DFT results

VIr (space group C2/m); MACE-MPA-0 (machine-learned potential); average volume per atom: 13.8 A^3/atom; vs observed: VIr (P4/mmm): volume = 14.00 Å³/atom (diffraction)
CoIrGe4 (space group P4/mmm, no. 123); DFT-r2SCAN; average volume per atom: 15.9 A^3/atom
Al3Pt (space group P21/m, no. 11); PET-MAD-S 1.6 (machine-learned potential); average volume per atom: 15.6 A^3/atom
Ga4V2Ca (space group I4/mmm, no. 139); DFT-r2SCAN; average volume per atom: 16.2 A^3/atom
AlZnBO4 (space group I-4, no. 82), external pressure of 8 GPa; DFT-PBEsol; average volume per atom: 9.6 A^3/atom
β-BeO; PBEsol+D3(BJ); average volume per atom: 7.0 A^3/atom; vs observed: volume = 6.97 Å³/atom (diffraction)
GaAl4PAs4 (space group Imm2); DFT (LDA); average volume per atom: 21.8 A^3/atom
RbCO3 (space group R-3c, no. 167), (11-20) biaxial strain, ε = -1.2%; DFT-HSE06; average volume per atom: 20.5 A^3/atom; vs observed: unstrained RbCO3 (P21/c): volume = 15.37 Å³/atom (diffraction)
ZnBaTe2O7 (space group Ama2, no. 40), external pressure of 5 GPa; DFT-r2SCAN; average volume per atom: 13.5 A^3/atom; vs observed: ZnBaTe2O7 (Ama2) at ambient pressure: volume = 14.12 Å³/atom (296 K, diffraction)
PbSn3SSe2Te (space group Pmm2, no. 25); DFT-PBEsol; average volume per atom: 27.3 A^3/atom
2H-AlCuO2; PET-MAD-S 1.6 (machine-learned potential); average volume per atom: 9.9 A^3/atom; vs observed: volume = 9.99 Å³/atom (diffraction)
ZnAgAu2 (space group P4/mmm, no. 123); DFT-r2SCAN; average volume per atom: 16.5 A^3/atom
TaZrSi (space group P4/nmm, no. 129); SCAN; average volume per atom: 18.0 A^3/atom
AlInZn3Se6 (space group R3, no. 146); DFT-r2SCAN; average volume per atom: 24.8 A^3/atom
ordered Ba0.5Ca0.5MoN (space group P-4m2, no. 115); MS-PBEl; average volume per atom: 19.3 A^3/atom
Mg5HgCdS7 (space group R3m, no. 160); DFT-PBEsol; average volume per atom: 23.3 A^3/atom
HgCd2S2Se (space group Imm2, no. 44); DFT-PBEsol; average volume per atom: 26.0 A^3/atom
SnCuO3 (space group Pmma, no. 51); HSE06+D3(BJ); average volume per atom: 11.3 A^3/atom
AlGa2N3 (space group I-4m2, no. 119), (110) biaxial strain, ε = -2.25%; SevenNet-0 (machine-learned potential); average volume per atom: 11.1 A^3/atom
Cd4GeS5 (space group I4/mmm, no. 139); MS1; average volume per atom: 20.5 A^3/atom
Cu4Si (space group I4/m); optB88-vdW; average volume per atom: 12.1 A^3/atom
cubic Laves phase Cr2Nb; DFT (LDA); average volume per atom: 13.2 A^3/atom; vs observed: volume = 14.13 Å³/atom (diffraction)
rock-salt ZrN (space group Fm-3m, no. 225), -1.2% axial strain in the [001] direction; DFT-r2SCAN; average volume per atom: 12.0 A^3/atom; vs observed: unstrained ZrN (Fm-3m): volume = 11.99 Å³/atom (diffraction)
HgBe3S2Se2 (space group Pmm2), +1.6% biaxial strain in the (001) plane; LAK; average volume per atom: 19.2 A^3/atom
LaLi5F8 (space group I-4m2); PET-MAD-S 1.6 (machine-learned potential); average volume per atom: 11.0 A^3/atom
In2Co (space group P4/mmm, no. 123); SevenNet-0 (machine-learned potential); average volume per atom: 19.7 A^3/atom; vs observed: In2Co (Fddd): volume = 18.46 Å³/atom (diffraction)
PdFeScZr (space group I4/mmm, no. 139); DFT-HSE06 (remark: doubtful); average volume per atom: 17.9 A^3/atom
ordered Mg0.25Cd0.5Hg0.25Te (space group I-42m, no. 121); PET-OMAD-S (machine-learned potential); average volume per atom: 34.1 A^3/atom
Al3N2P (space group Imm2, no. 44), (001) biaxial strain, ε = +0.8%; DFT (LDA); average volume per atom: 12.9 A^3/atom
ZnHfN2 (space group I-42d); MACE-MPA-0+D3(BJ) (machine-learned potential); average volume per atom: 13.3 A^3/atom
Zr5GeTa2C2 (space group I4/mmm, no. 139); PET-MAD-S 1.6 (machine-learned potential); average volume per atom: 17.7 A^3/atom
WV4Hf (space group F-43m, no. 216); DFT-PBEsol; average volume per atom: 14.7 A^3/atom